Simulation summary

Formula & Symmetry & Case & lab value & Functional & Remark & Volume [Å³ per atom] \\
\hline
Co4Al3Ge & P4/mmm, tetragonal & - & - & PBEsol & - & 11.4 \\
Sr2MnO2F2 & I4/mmm, tetragonal & - & - & r2SCAN & not the ground state & 14.5 \\
ordered Sn0.75Ge0.25O2 & P-4m2, tetragonal & - & - & r2SCAN & - & 12.8 \\
RuAsTe & P2_1/c, monoclinic & - & - & PBEsol & - & 19.5 \\
NbVF6 & I4/mmm & +3% biaxial strain in the (001) plane & - & r2SCAN & - & 17.2 \\
Ti2RuSi2 & C2/m, monoclinic & - & - & HSE06 & - & 14.5 \\
SrMg2PAs & P3m1, trigonal & - & - & PET-MAD-S 1.6 (machine-learned potential) & - & 24.1 \\
fluorite-type BaBr2 & - & - & BaBr2 (Pnma): volume = 33.90 Å³/atom (diffraction) & HSE06+D3 & - & 37.8 \\